Computed values

La2ScAlO6 [P4/mcc]; vdW-DF-cx; computed bandgap energy 3.30 eV
Sn3S5Se [P3m1], -0.75% biaxial strain in the (0001) plane; PBE+D3(BJ); ε_zz (z normal to the (0001) plane) 0.667 %
Nb2WMoS6Se2, 2D slab, +0.75% biaxial strain in its plane; PBEsol; work function 5.97 eV
layered LiCoO2 [R-3m]; PBE+U; cell volume per atom 8.3 Å3/atom; vs experiment: volume = 8.04 Å³/atom (298 K, diffraction)